At the MACE-MPA-0 (machine-learned potential) level, CsCaClI2 (space group P4/mmm, no. 123) shows a formation enthalpy of -2.0 eV per atom. Experiment gives NiFe (alloy, Fm-3m) an ordered moment of 2.6 μB (for Fe, neutron diffuse scattering). According to PBE, L10 NiFe has an electronic density of states near the Fermi level (within about 0.2 eV) of 0.638 states/eV per atom, a mean carrier speed at the Fermi energy of 4.691 10⁵ m/s, a degree of spin polarisation around EF of -45.08 % and a largest local spin magnetic moment μ_spin of 2.639 μ_B. In experiments on unstrained Rh2O3 (Rh2O3-I, corundum, R-3c), the optical gap is 1.22 eV (indirect, weak transition near 830 nm, reflectance). According to PBE, α-Rh2O3 ((0001)-plane biaxial strain: +1.6%) has a calculated band gap of 0.4 eV. At the PBEsol level, ordered CdSe0.75S0.25 (space group Pm-3m, no. 221) ((001)-plane biaxial strain: +2%) shows a volume per atom of 22 Å³/atom. According to WC, Zr8C3N5 (space group C2/m, no. 12) (C2/m-ordered, unlike-pair fraction 46%) (remark: doubtful: it includes the strain energy of another functional's geometry) has a formation enthalpy of -1.8 eV per atom. According to PET-MAD-S 1.6 (machine-learned potential), AgPd6AuSn4 (space group P-3m1, no. 164) (under an applied pressure of 1.5 GPa) has a volume per atom of 17 Å³/atom. According to PBEsol, CoCu2 (space group I4/mmm, no. 139) ((110)-plane biaxial strain: -1%) has a lattice strain Δd/d0 of the (110) planes of 1.437 %. According to PBE+U, Ba4Y2Mn7O15 (space group Cmmm, no. 65) has a largest local spin magnetic moment μ_spin of 4.410 μ_B.